- BN [P-6m2], sheet, 1 layer: LDA electron affinity (EA) 1.48 eV [observed: BN (cubic, F-43m): electron affinity = -0.3 eV]
- Bi2Cl3I3, two-dimensional crystal: PBE mean nearest-neighbour (NN) spacing 2.867 Å, height difference Δz between the highest and lowest atoms 3.858 Å, a-axis length 7.423 Å, unit-cell edge length b 12.94 Å, mean separation ⟨d⟩ between chlorine and its 2 closest neighbors 2.775 Å
- TiVO4 [Cmmm, orthorhombic], (100) face, 12.8 Å thick layer: r²SCAN+D3(BJ)-ATM (remark: doubtful: differences from other cells or methods may come from unequal k-meshes, smearings or other settings) largest on-site spin moment 0.754 μ_B
- MgZrNi2In [Cmmm, orthorhombic]: LDA average DOS within approximately ±0.4 eV of the Fermi level 0.595 states/eV per atom
- SnSi2CGe2 [Cm], (010) surface, 5.5 Å film: r²SCAN+D3(BJ) E_vac − E_F 4.57 eV
- TiMoAl4 [Amm2, orthorhombic]: r2SCAN average DOS within approximately ±0.4 eV of the Fermi level 0.570 states/eV per atom
- Al6P4AsSb [Cm], neutral P vacancy (site 4 of 4), 36-atom cell, from the pure elements: PBEsol E_f 4.08 eV
- NaFeAs [P4/nmm, tetragonal], (100) face, 5.8 Å thick layer: LDA (remark: doubtful) E_vac − E_F 3.39 eV [observed: NaFeAs (P4/nmm): work function = 2.45 eV (on the (001) face, by laser photoemission, on a cleaved crystal)]
- Hf4Se3S5 [Cm, monoclinic]: SevenNet-0+D3(BJ) (machine-learned potential) volume per atom 22.4 Å³/atom
- In4P3As [R3m], neutral In interstitial, 32-atom cell: PBE largest displacement of a host atom 0.365 Å
- Tl4C2TeSe [R3m, rhombohedral]: PBEsol volume per atom 25.4 Å³/atom
- In5P2Sb3 [Imm2, orthorhombic]: r2SCAN a-axis length 4.455 Å, unit-cell edge length b 22.23 Å, unit cell dimension c 6.280 Å, ρ 5.348 g/cm³, mean nearest-neighbour (NN) spacing 2.649 Å, mean separation ⟨d⟩ between indium and its 4 closest neighbors 2.729 Å
- Na2PdH4 [I4/mmm, tetragonal]: PBE (remark: doubtful: it includes the strain energy of another functional's geometry) formation energy per atom -0.25 eV per atom
- Fe7Co5Ni2 [Cmmm, orthorhombic]: optB88-vdW average DOS within approximately ±0.4 eV of the Fermi level 1.034 states/eV per atom, spin polarisation of the electronic states near the Fermi level -69.02 %, largest on-site spin moment 2.720 μ_B
- PtAu [P4/mmm, tetragonal], (110) face, 12.1 Å thick layer: optB88-vdW (remark: doubtful: the k-mesh, or the interpolation on it, may be too coarse) average DOS within approximately ±0.2 eV of the Fermi level 0.933 states/eV per atom
- low cristobalite (SiO2), (001) face, 8.8 Å thick layer: PBE+rVV10L ionisation energy 8.09 eV [observed: SiO2 (amorphous): ionisation energy = 9.4 eV]